DFT results

According to r2SCAN+SOC, Ga_Au in AuAl intermetallic in Pnma (25% Ga) (remark: doubtful: the cells may differ in a second way, such as a distortion that only some of them made, so their differences needn't come from the stated change) has an electronic density of states near the Fermi level (within about 0.4 eV) of 0.252 states/eV per atom. According to LDA, cubic perovskite strontium ferrate(IV) has an electronic density of states near the Fermi level (within about 0.4 eV) of 0.247 states/eV per atom, a degree of spin polarisation around E_F of -31.04 % and a maximum local spin moment of 2.623 Bohr magnetons. In experiments on SrFeO3 (Pm-3m), the ordered moment is 2.96 μB (for Fe, at 2 K, by neutron diffraction, on a single crystal). At the HSE06 level, Mo_Zr (site 4 of 4) in ordered Zr0.5Ti0.5N in P4mm (25% Mo) shows an electronic density of states near the Fermi level (within about 0.4 eV) of 0.335 states/eV per atom. According to PBEsol, neutral V_Sn in BaNi2Sn2O7 (barium nickel tin oxide) in I4/mmm (24-atom cell) (remark: not the ground state) has an electronic density of states near the Fermi level (within about 0.4 eV) of 0.568 states/eV per atom, a net spin magnetic moment per cell of 0.000 Bohr magnetons and a maximum local spin moment of 0.000 Bohr magnetons. According to r2SCAN, Ba3Rh3CuIr2Sn6 in F222 has an electronic density of states near the Fermi level (within about 0.4 eV) of 0.499 states/eV per atom and a mixing enthalpy with respect to I-4m2 BaRhIrSn2 and I-4m2 BaRhCuSn2 of -2.343 meV/atom. According to PBEsol, As_Si (next to 2 Ir, 2 Ni, 2 Pt and 2 Si) in IrPtNi2Si4 (iridium platinum nickel silicide) in Pm (6.25% As) has an electronic density of states near the Fermi level (within about 0.4 eV) of 0.283 states/eV per atom. At the BEEF-vdW level, RuCo5Al6 intermetallic in C2/m shows an electronic density of states near the Fermi level (within about 0.4 eV) of 0.340 states/eV per atom. At the WC level, Nb2Pd9Sb (niobium palladium antimonide) in P4/mmm shows an electronic density of states near the Fermi level (within about 0.4 eV) of 0.723 states/eV per atom. At the TM level, neutral V_Pt (site 2 of 4) in La2MnPt9 intermetallic in P4/mmm (24-atom cell) shows an electronic density of states near the Fermi level (within about 0.4 eV) of 0.652 states/eV per atom, a degree of spin polarisation around E_F of 8.50 %, a net spin magnetic moment per cell of 8.956 Bohr magnetons and a maximum local spin moment of 3.916 Bohr magnetons. According to PBEsol, Nb substituting for Zr (next to 3 Ir and 4 P) in Zr2IrP in P-1 (1 in 16) has an electronic density of states near the Fermi level (within about 0.4 eV) of 0.683 states/eV per atom. According to SCAN+rVV10, Ta2Mn3Au intermetallic in P63/mmc has an electronic density of states near the Fermi level (within about 0.4 eV) of 0.810 states/eV per atom. At the optB88-vdW level, Ba5Bi3 intermetallic in P63/mcm shows an electronic density of states near the Fermi level (within about 0.4 eV) of 0.476 states/eV per atom. At the N12 level, N substituting for C in Sn2Si7C in R3m (1 in 4) shows an electronic density of states near the Fermi level (within about 0.4 eV) of 0.136 states/eV per atom. At the HSE06 level, Pt5InGe in P4/mmm shows an electronic density of states near the Fermi level (within about 0.4 eV) of 0.322 states/eV per atom. According to HSE06, neutral V_Ca in CaNi5 intermetallic in P6/mmm (36-atom cell) has an electronic density of states near the Fermi level (within about 0.4 eV) of 0.268 states/eV per atom, a degree of spin polarisation around E_F of -24.28 %, a net spin magnetic moment per cell of 21.39 Bohr magnetons and a maximum local spin moment of 0.910 Bohr magnetons. At the HSE06 level, CrNbCN in P4/mmm shows an electronic density of states near the Fermi level (within about 0.4 eV) of 0.277 states/eV per atom and a maximum local spin moment of 2.822 Bohr magnetons.